First-principles data

Calculations on triclinic zinc metastannate (P-1) with vdW-DF yield a computed widest gap near the Fermi level of 0.694 eV and a computed gap between filled and empty levels of 0.694 eV. Experiment gives ZnSnO3 (phase not stated) a band gap of 3.5 eV (1e+20 carriers per cm³).

Calculations on galena (lead sulfide) with HSE06@PBE yield a computed widest gap near the Fermi level of 0.652 eV and a computed gap between filled and empty levels of 0.652 eV. As measured, it has a band gap of 0.41 eV (bulk).

Calculations on a neutral Zr interstitial in orthorhombic Hf3O8Zr (Amm2) (simulation box of 24 atoms) with HSE06@PBE yield a computed widest gap near the Fermi level of 3.267 eV and a computed gap between filled and empty levels of 1.508 eV.

With r2SCAN meta-GGA, we obtain for Bi2O2S (Fmmm) a computed widest gap near the Fermi level of 1.223 eV and a computed gap between filled and empty levels of 1.223 eV.

Calculations on Ge5Si7 (R3) with MS2 yield a computed widest gap near the Fermi level of 0.806 eV and a computed gap between filled and empty levels of 0.806 eV.

With HSE06 hybrid DFT, we obtain for wurtzite magnesium telluride (-0.5% biaxial strain in the (0001) plane) a computed widest gap near the Fermi level of 3.198 eV and a computed gap between filled and empty levels of 3.198 eV. In the lab, unstrained MgTe (β, wurtzite, P63mc) shows a band gap of 3.49 eV (direct).

With r²SCAN+SOC, we obtain for Ti substituting for Sc (site 1 of 2) in Sc3AlN4 (R-3m) (1 in 12) a computed widest gap near the Fermi level of 0.489 eV and a computed gap between filled and empty levels of 0.000 eV.

With PBE+D3, we obtain for a Sn-on-In substitution in rhombohedral AlGa2InO6 (R3) (1 out of 4) a computed widest gap near the Fermi level of 2.335 eV and a computed gap between filled and empty levels of 0.000 eV.

With mBJ, we obtain for orthorhombic aluminum antimonide (Cmc2_1) (+1.2% biaxial strain in the (11-20) plane) a computed widest gap near the Fermi level of 1.443 eV and a computed gap between filled and empty levels of 1.443 eV. Measurements on unstrained AlSb (F-43m) find a band gap of 1.6 eV.

With DFT (PBEsol), we obtain for H substituting for O (next to 1 Ti) in tetragonal PbTiO3 (P4mm) (5.56% H) (remark: doubtful: the moment doesn't fit the electron count, so bands are partly filled on this k-mesh) a computed widest gap near the Fermi level of 1.862 eV and a computed gap between filled and empty levels of 0.000 eV.

Calculations on InScCdO4 (R3m) with HSEsol yield a computed widest gap near the Fermi level of 2.615 eV and a computed gap between filled and empty levels of 2.615 eV.

With r²SCAN+D4, we obtain for hexagonal cadmium telluride a computed widest gap near the Fermi level of 1.202 eV and a computed gap between filled and empty levels of 1.202 eV. Experimentally, CdTe (wurtzite, P63mc) has a band gap of 1.53 eV (nanostructure, micro-photoluminescence).

With HSE06 hybrid DFT, we obtain for a neutral Te vacancy defect (next to 1 Cd and 3 Zn) in trigonal CdTe2Zn (P3m1) (simulation box of 36 atoms) a computed widest gap near the Fermi level of 1.730 eV and a computed gap between filled and empty levels of 1.730 eV.

With optB88-vdW, we obtain for a neutral Zn vacancy in HgZnTe2 (P63mc) (32-atom cell) a computed widest gap near the Fermi level of 0.298 eV and a computed gap between filled and empty levels of 0.000 eV.

With DFT (PBEsol), we obtain for Sb substituting for Si in Hf2SnSiO8 (I-4m2) (1 in 4) a computed widest gap near the Fermi level of 2.340 eV and a computed gap between filled and empty levels of 0.000 eV.

Calculations on chalcopyrite silver indium selenide (I-42d) with r²SCAN+rVV10 yield a computed widest gap near the Fermi level of 0.340 eV and a computed gap between filled and empty levels of 0.340 eV. Measurements on AgInSe2 (I-42d) find a band gap of 1.24 eV (chalcopyrite, 300 K).

With HSE06 hybrid DFT, we obtain for As substituting for Se (site 3 of 4) in Hf2ZrS2Se4 (P3m1) (1 in 16) (remark: doubtful: a missing or small moment may come from starting with too little spin, or none) a computed widest gap near the Fermi level of 0.317 eV, a computed gap between filled and empty levels of 0.000 eV, a net spin moment of the cell of 0.000 μB and a largest spin moment on one atom of 0.000 μB.

With DFT-LDA, we obtain for a neutral Ge-on-S antisite defect in monoclinic Ge4SSe3 (Pm) (simulation box of 32 atoms) (remark: doubtful) a computed widest gap near the Fermi level of 0.282 eV. Experimentally, GeS0.25Se0.75 (alloy, Pnma) has a band gap of 1.27 eV (nanostructure, diffuse reflectance).

Calculations on Zn3SSeTe (P3m1) with r2SCAN meta-GGA yield a computed widest gap near the Fermi level of 0.781 eV and a computed gap between filled and empty levels of 0.781 eV.

Calculations on Pd substituting for Li (site 1 of 2) in Li2TaNbO6 (R3) (1 in 8) with PW91 yield a computed widest gap near the Fermi level of 0.881 eV and a computed gap between filled and empty levels of 0.000 eV.

With HSE06 hybrid DFT, we obtain for a neutral Br interstitial in rocksalt rubidium bromide (simulation box of 32 atoms) (remark: doubtful: the cells may be in different spin or electronic states, so their differences needn't come from the stated change) a computed widest gap near the Fermi level of 4.157 eV, a computed gap between filled and empty levels of 0.730 eV and a largest spin moment on one atom of 0.404 μB. In experiments on undoped RbBr (rocksalt, Fm-3m), the band gap is 7.4 eV.

Calculations on a neutral Si vacancy defect in monoclinic Ge2N4Si (P2_1/m) (simulation box of 28 atoms) with revPBE+D3(BJ) yield a computed widest gap near the Fermi level of 1.981 eV and a computed gap between filled and empty levels of 0.000 eV.

With r²SCANh, we obtain for a neutral Pt vacancy in PtSiS (P213) (24-atom cell) a computed widest gap near the Fermi level of 0.848 eV and a computed gap between filled and empty levels of 0.848 eV.

Calculations on Ba substituting for Sr in SrH4O3 (Pmc21) (1 in 4) with r²SCAN+rVV10 yield a computed widest gap near the Fermi level of 4.827 eV and a computed gap between filled and empty levels of 4.827 eV.

Calculations on monoclinic Mo3S6Se2W (Pm) with PBE+D3(BJ) yield a computed widest gap near the Fermi level of 0.732 eV and a computed gap between filled and empty levels of 0.732 eV.

Calculations on a neutral N vacancy defect (site 4 of 8) in monoclinic Ge3N8Si2Sn (Pm) (simulation box of 28 atoms) with DFT (PBE) yield a computed widest gap near the Fermi level of 0.662 eV and a computed gap between filled and empty levels of 0.000 eV.

Calculations on a P-on-S substitution (site 3 of 5) in trigonal Cd3S5SeZn3 (P3m1) (1 out of 15) with DFT (PBEsol) yield a computed widest gap near the Fermi level of 0.890 eV and a computed gap between filled and empty levels of 0.000 eV.

Calculations on a neutral Zr-on-Hf antisite defect in tetragonal Hf2O8TiZr (I-42m) (simulation box of 24 atoms) with HSE06 hybrid DFT yield a computed widest gap near the Fermi level of 5.078 eV and a computed gap between filled and empty levels of 5.078 eV.

Calculations on orthorhombic Mo2S3Se (Pmn2_1) with DFT-LDA yield a computed widest gap near the Fermi level of 0.725 eV and a computed gap between filled and empty levels of 0.725 eV. In the lab, Mo2S3Se (alloy, P63/mmc) shows an optical gap of 1.79 eV (1 layer, photoluminescence).

Calculations on Ni substituting for Co in Hf2CoCuGe2 (R3m) (1 in 4) with SCAN yield a computed widest gap near the Fermi level of 0.814 eV and a computed gap between filled and empty levels of 0.000 eV.

With r²SCAN+rVV10, we obtain for trigonal Al3Ga5N8 (P3m1) a computed widest gap near the Fermi level of 2.965 eV and a computed gap between filled and empty levels of 2.965 eV.

Calculations on a Sb-on-As substitution in CuPt-ordered AsGa2P (R3m) (1 out of 7) with GLLB-SC yield a computed widest gap near the Fermi level of 1.467 eV and a computed gap between filled and empty levels of 1.467 eV. Experimentally, undoped GaP0.5As0.5 (alloy, F-43m) has a band gap of 2.05 eV.